How well do first-principles methods describe CH6N6O (P21/c)?

Volume
- calculated, r2SCAN+rVV10: 7.97 Å³/atom
- measured: 8.50 Å³/atom (298 K, diffraction)